BaHgAsF [P4/nmm], at 4.5 GPa by SCAN -> calculated band gap 0.00 eV
trigonal Al$_{2}$GaO$_{6}$Sc [P$\bar{3}$m1], -1.5% strain applied along the [0001] axis by r2SCAN meta-GGA -> energy relative to the unstrained cell 2.170 meV/atom, uniaxial stress, positive in tension -4.329 GPa
pyrochlore In$_{2}$O$_{7}$Si$_{2}$ by MACE-MPA-0+D3(BJ) (machine-learned potential) -> volume 9.7 Å³ per atom [observed: In2O7Si2 (C2/m): volume 11.89 Å³/atom (300 K, diffraction)]
cubic Cl$_{6}$CsNb [F$\bar{4}$3m] by DFT (PBEsol) (remark: doubtful) -> mean electron effective mass 1.91 electron masses
monoclinic CoI$_{3}$ [C2/m], +1.6% strain applied along the [010] axis by r2SCAN+rVV10 (remark: doubtful) -> hole mass (harmonic mean over directions) 1.353 m_e
orthorhombic CoMnTi$_{4}$ [Cmmm] by DFT (PBEsol) -> density of states within about 0.2 eV of the Fermi level 1.256 states/eV per atom, shear modulus (Hill average) 61.64 GPa, Young's modulus (Hill average) 163.8 GPa, Poisson's ratio (Hill average) 0.329, longitudinal speed of sound in a polycrystal 6.278 km/s, transverse speed of sound in a polycrystal 3.171 km/s
trigonal Be$_{3}$S$_{2}$Te$_{2}$Zn [P3m1] by SevenNet-0 (machine-learned potential) (remark: without LO-TO splitting) -> highest zone-center phonon frequency 536 cm⁻¹
trigonal CdHg$_{2}$MgSe$_{4}$ [P3m1], P3m1 ordering, 40% unlike pairs by r2SCAN meta-GGA -> energy relative to the P3m1 order with 20% unlike pairs 2.579 meV/atom
monoclinic C$_{15}$H$_{7}$Cl$_{2}$N$_{4}$O$_{2}$ [P2$_{1}$/c], P = 2 GPa by PET-MAD-S 1.6+D3(BJ) (machine-learned potential) (remark: without LO-TO splitting) -> highest zone-center phonon frequency 3266 cm⁻¹
C2N2O6S2 [C2/c], at 1.5 GPa by rVV10 -> volume 12.0 Å³ per atom
Nb3Ru4Al [R-3m] by r2SCAN meta-GGA (remark: doubtful: the average over energy may be far from the value at the Fermi level itself, and can even change the other way) -> density of states within about 0.2 eV of the Fermi level 0.873 states/eV per atom
tetragonal CuLaOS [P4/nmm] by r2SCAN meta-GGA -> density 6.155 g/cm³, mean distance to the nearest neighbour 2.382 Å, lattice constant a 3.980 Å, lattice constant c 8.534 Å, mean distance from the S site to its 4 nearest neighbours 2.405 Å [observed: density 6.14 g/cm³ (measured density), a = 3.993, c = 8.553 Å (ZrCuSiAs type)]